r2SCAN linear response run on Sr2Co2O5 (Pmmm) finished: linear-response magnon bandwidth W = 195 meV, Curie-Weiss temperature from linear response = -1126 K, magnon velocity v_m calculated by the linear-response method = 78.1 km s⁻¹
PBEsol run on LiGeIrO4 (Imma) finished: density ρ = 7.41 g cm⁻³
PBE run on TiLuSi (P4/nmm, #129) finished: ΔH_f = -0.67 eV per atom
r2SCAN run on CrVC2 (P6_3/mmc, #194) finished: cell volume per atom = 8.7 A^3/atom
PBE run on AlB2 (aluminium diboride) (P6/mmm, #191) finished: magnetic moment = 0.00 μ_B/atom
r2SCAN run on Ru8B7P (C2, #5) finished: ΔH_f = -0.35 eV per atom
HSE06 run on K2Te5 (C2/m, #12) finished: calculated minimum direct energy gap = 0.83 eV
HSE06 run on Hf2SrRaO6 (Imm2, #44) finished: calculated minimum direct energy gap = 5.49 eV
r2SCAN run on Sn6NiLu2 (Cmmm, #65) finished: shear modulus = 43 GPa, elastic modulus (E) = 107 GPa
r2SCAN run on Al2Cu2MgHo (C222_1, #20) finished: density ρ = 6.09 g cm⁻³, decomposition energy ΔE_d (compound minus competing phases) = 85 meV atom⁻¹, density of states at the Fermi level = 0.32 per eV per atom
r2SCAN run on CuPtPd (I4mm, #107) finished: magnetic moment = 0.00 μ_B/atom
r2SCAN+U run on VTiCs2Cl6 (P-3m1, #164) finished: calculated band-gap energy = 2.02 eV
r2SCAN+U+rVV10 run on monoclinic MoMnSr2O6 finished: magnetic moment = 0.00 μ_B/atom
r2SCAN+rVV10 run on RbSb2O5F (I4_1md, #109) finished: ΔH_f = -1.89 eV per atom
PBE run on CsCl-type MgYb, without spin polarization finished: B_0 = 28 GPa
r2SCAN+rVV10 run on ordered ThSe1.5S0.5 (Pmc2_1, #26) finished: density ρ = 8.27 g cm⁻³, decomposition energy ΔE_d (compound minus competing phases) = 4 meV atom⁻¹, cohesive energy of the solid = 6.12 eV per atom
r2SCANh run on Mg8RbSe8Br (Imm2, #44) finished: ΔH_f = -1.50 eV per atom
r2SCAN+rVV10 run on CdTl2O2 (R-3m, #166) finished: cell volume per atom = 18.5 A^3/atom
r2SCAN+rVV10 run on HfLa2N2Se2 (I4/mmm, #139) finished: cell volume per atom = 19.9 A^3/atom
r2SCAN run on Y4SrGe3 (P-6c2, #188) finished: cell volume per atom = 26.5 A^3/atom
r2SCAN run on Zn2CuMn (Fm-3m, #225) finished: magnetic moment = 0.94 μ_B/atom
r2SCAN+U run on Fe2CdSrO5 (Cc, #9) finished: density ρ = 5.62 g cm⁻³, decomposition energy ΔE_d (compound minus competing phases) = 28 meV atom⁻¹
r2SCAN run on NbBe2N3 (C2/c, #15) finished: ΔH_f = -1.13 eV per atom
r2SCAN+rVV10 run on Nb3CuS6 (Cmc2_1, #36), without spin polarization finished: ΔH_f = -1.17 eV per atom
r2SCAN run on CdClF (R-3m) finished: magnetic moment = 0.00 μ_B/atom
HSEsol run on Tl2CsF3 (Cmcm, #63) finished: cell volume per atom = 26.1 A^3/atom
r2SCAN run on Sb2SeS2 (P2_1, #4) finished: calculated band-gap energy = 1.75 eV [experimental value: Sb2SeS2 (alloy, Pnma): band gap 1.42 eV (film, optical transmission)]
r2SCAN run on Hg2GdNaO4 (C2/c, #15) finished: cell volume per atom = 16.6 A^3/atom
r2SCAN run on chalcopyrite CuTlSe2 finished: density ρ = 6.88 g cm⁻³, decomposition energy ΔE_d (compound minus competing phases) = -1 meV atom⁻¹, cohesive energy of the solid = 3.06 eV per atom, density of states at the Fermi level = 0.03 per eV per atom [experimental value: density 7.11 g/cm³ (chalcopyrite, low-temperature form)]
HSE06+D3 run on SnLiF3 (R3m, #160) finished: ΔH_f = -2.61 eV per atom
r2SCAN+rVV10 run on PbIBr (Pnma) finished: shear modulus = 11 GPa, elastic modulus (E) = 27 GPa
r2SCAN run on Ta2YB2C (I4/mmm, #139) finished: magnetic moment = 0.00 μ_B/atom